Within DFT-HSE06, chalcopyrite BeSiAs2 [I-42d] is found to have a calculated smallest direct gap of 1.66 eV.

Within DFT-r2SCAN, Sn$_{2}$Hf$_{4}$N$_{3}$ [C2/m] is found to have a B$_{0}$ of 136 GPa.

Mg$_{5}$TeSe$_{4}$ [I4/mmm] was studied in DD-r2SCANH with spin-orbit coupling, where its DD-r2SCANH minimum direct gap minus fundamental gap equals 0.21 eV.

Within DFT-r2SCAN, the (101) face of Pd$_{10}$Ni$_{8}$Ti$_{4}$ScLu [P4mm] (ISPIN = 1) is found to have a γ$_{surf}$ of 2.15 J m⁻².

Pd11Ag24I [Cm] was studied in DFT-r2SCAN, where its B$_{0}$ equals 116 GPa.

Within DFT-r2SCAN, TiAcO$_{3}$ [Pm-3m] is found to have a ΔH$_{f}$ of -3.52 eV atom⁻¹.

Within DFT-r2SCAN, the (110) face of OsNiTa$_{6}$ [Pm-3] (ISPIN = 1) is found to have a WF of 4.25 eV.

Mo$_{13}$TaAs [P4/nmm] was studied in DFT-r2SCAN, where its crystal density equals 10.49 g/cm3, its energy above the convex hull of competing phases equals 45 meV/atom, its atomization energy per atom equals 5.64 eV atom⁻¹ and its total density of states (TDOS) at E$_{F}$ equals 0.47 per eV per atom.

Within DFT-r2SCAN, RbBa2AgHg2Se2S2F2 [C2/m] is found to have a ΔH$_{f}$ of -1.75 eV atom⁻¹.

V$_{6}$O$_{7}$ [R-3] was studied in DFT-r2SCAN, where its B$_{0}$ equals 185 GPa.

Hf$_{2}$CeN$_{4}$ [Pnma] was studied in DFT-r2SCAN, where its average volume per atom equals 12.8 A^3/atom.

half-Heusler SnAuMg was studied in DFT-r2SCAN, where its ΔH$_{f}$ equals -0.47 eV atom⁻¹.

Within DFT-r2SCAN, In$_{2}$C$_{3}$N$_{6}$ [P6$_{3}$/mcm] is found to have a ΔH$_{f}$ of 0.03 eV atom⁻¹.

Within DFT-r2SCAN, Zn$_{4}$Co$_{12}$N$_{3}$ [Im-3m] is found to have a crystal density of 8.41 g/cm3, an energy above the convex hull of competing phases of 47 meV/atom, an atomization energy per atom of 4.05 eV atom⁻¹ and a total density of states (TDOS) at E$_{F}$ of 0.30 per eV per atom.

Within DFT-HSE06, Na2Sr3(O2)4 [C2/m] is found to have a calculated band gap of 4.56 eV.

Within DFT-HSE06, HgMg$_{3}$O$_{2}$F$_{4}$ [C2/m] is found to have a ΔH$_{f}$ of -2.83 eV atom⁻¹.

AgBa$_{2}$Li$_{2}$AsTe$_{2}$ [P6$_{3}$/mmc] was studied in r2SCAN+rVV10, where its ΔH$_{f}$ equals -1.31 eV atom⁻¹.

AgTaO$_{3}$ (silver tantalate) [Pnma] was studied in DFT-r2SCAN, where its average volume per atom equals 12.1 A^3/atom. As measured, AgTaO3 (R3c) has a volume of 12.10 Å³/atom (diffraction).

Within DFT-r2SCAN, PtTa$_{2}$ [P4/nmm] is found to have a crystal density of 17.97 g/cm3, an energy above the convex hull of competing phases of 66 meV/atom, an atomization energy per atom of 7.67 eV atom⁻¹ and a total density of states (TDOS) at E$_{F}$ of 0.78 per eV per atom.

Within r2SCAN+rVV10, BiNb18Sb10Te31 [P3m1] is found to have a crystal density of 8.12 g/cm3, an energy above the convex hull of competing phases of 12 meV/atom, an atomization energy per atom of 4.32 eV atom⁻¹ and a total density of states (TDOS) at E$_{F}$ of 0.12 per eV per atom.

Within DFT-r2SCAN, Cu$_{6}$P$_{2}$Se$_{5}$S$_{3}$ [Pm] is found to have a shear modulus of 34 GPa and a Young's modulus E of 89 GPa.

Within HSE06+D3, InScO$_{3}$ [R-3] is found to have a calculated band gap of 5.07 eV.

Ni2Ge [P21/m] was studied in r2SCAN, harmonic, where its lowest Γ-point optical phonon frequency (r2SCAN, negative if imaginary) equals 104 cm^-1, its ω$_{max}$(Γ) (r2SCAN, no LO-TO splitting) equals 311 cm^-1, its r2SCAN frequency of the softest cell-doubling mode (imaginary shown as negative) equals 33 cm^-1, its frequency of the most unstable phonon mode from r2SCAN (negative, or 0 if all modes are stable) equals 0 cm^-1, its r²SCAN maximum phonon frequency ω$_{max}$ equals 325 cm^-1 and its phonon DOS centroid (r2SCAN) equals 187 cm^-1.

LiNbO3-type lead nickelate was studied in r2SCAN+U, where its average linear thermal expansion coefficient at 300 K from r2SCAN+U in the full quasi-harmonic approximation equals 7.9 10⁻⁶/K and its fraction of the positive contribution to thermal expansion canceled by modes with negative Grüneisen parameters at 300 K (r2SCAN+U) equals 0.00 %.